Simulation summary

1. full-Heusler FeCo2Al: MACE-MPA-0 (machine-learned potential) volume 11.7 Å3/atom
2. SrMg2SnGe [P4/mmm], m/n superlattice, m = 2, n = 2: PET-OMat-S (machine-learned potential) volume 26.2 Å3/atom
3. YIrAs [I4_1md]: MS0 volume 19.9 Å3/atom
4. Mg2Co2Ga3 [C2/m]: DFT-r2SCAN volume 15.1 Å3/atom
5. AlGaSnBi2 [P4/nmm], m/n superlattice, m = 1, n = 1: PET-OMAD-S (machine-learned potential) volume 25.8 Å3/atom
6. AgCuAuBr4 [I-4]: WC volume 26.1 Å3/atom
7. wurtzite GaAs [P63mc]: HSE03 volume 23.0 Å3/atom; vs measured: GaAs (F-43m): volume = 22.59 Å³/atom (diffraction)
8. CuIrAl4 [Pmmn], m/n superlattice, m = 2, n = 2: DFT-r2SCAN volume 16.3 Å3/atom
9. SrCdBiH [P4/nmm]: DFT-r2SCAN volume 24.3 Å3/atom
10. A15 trimolybdenum silicide: PET-MAD-S 1.6 (machine-learned potential) volume 14.6 Å3/atom; vs measured: volume = 14.58 Å³/atom (diffraction)
11. silver gallium diselenide (AgGaSe2) [P-4m2]: DFT-HSE06 volume 25.1 Å3/atom; vs measured: AgGaSe2 (I-42d): volume = 24.42 Å³/atom (diffraction)
12. Cr3Si-type Nb3Pt: DFT-r2SCAN volume 17.3 Å3/atom; vs measured: volume = 17.13 Å³/atom (diffraction)
13. Co2HfSiGe [I4mm], m/n superlattice, m = 1, n = 1: MACE-MPA-0 (machine-learned potential) volume 14.0 Å3/atom
14. Sn2Zn2TeSSe2 [P3m1], 1 + 1 superlattice: rev-vdW-DF2 volume 28.0 Å3/atom
15. YRh [P63/mmc]: SevenNet-0 (machine-learned potential) volume 22.9 Å3/atom; vs measured: YRh (Pm-3m): volume = 19.77 Å³/atom (diffraction)
16. Mg2SnGeO6 [Amm2], m/n superlattice, m = 2, n = 2: DFT-r2SCAN volume 10.0 Å3/atom
17. Li4SiGeTe6 [Pmm2], m/n superlattice, m = 2, n = 2: PET-OMAD-S+D3(BJ) (machine-learned potential) volume 27.4 Å3/atom
18. YSn [Cmcm]: DFT-r2SCAN volume 27.5 Å3/atom
19. Cs2Al2BiAsH2 [P3m1], m/n superlattice, m = 1, n = 1: DFT (LDA) volume 25.6 Å3/atom
20. La2Co2Si3Ge3 [Pmn2_1], m/n superlattice, m = 2, n = 2: DFT-PBEsol volume 17.2 Å3/atom
21. BaZn2Bi2 [I4/mmm]: PET-OMat-S (machine-learned potential) volume 29.3 Å3/atom
22. ZrHf2Se [Cmcm]: DFT-PBEsol volume 19.7 Å3/atom
23. PtCoO2 [R-3m]: DFT-r2SCAN volume 10.3 Å3/atom
24. Fe2Ni5Pd5 [Pmmm], m/n superlattice, m = 1, n = 1: EAM (force field) volume 12.9 Å3/atom
25. Ta3Fe [Cmcm]: DFT-PBEsol volume 15.7 Å3/atom
26. AgInSeTe [R3m]: DFT-r2SCAN volume 31.3 Å3/atom
27. KNaCu2Se2 [P-3m1]: LC-ωPBE volume 21.9 Å3/atom
28. SnGeO4 [I-4m2]: DFT-HSE06 volume 11.9 Å3/atom
29. Zr2Mn2Co2SnPb [Pmn2_1], m/n superlattice, m = 2, n = 2: r²SCAN+rVV10 (remark: doubtful: the cells may be in different spin or electronic states, so their differences needn't come from the stated change) volume 16.7 Å3/atom
30. CoRuNiAl [P4/mmm], m/n superlattice, m = 2, n = 2: SevenNet-0 (machine-learned potential) volume 12.2 Å3/atom
31. CsLaCdS3 [Cmcm]: DFT (LDA) volume 28.6 Å3/atom
32. Ta2Cr3Co [R-3m]: DFT-HSE06 (remark: doubtful) volume 13.8 Å3/atom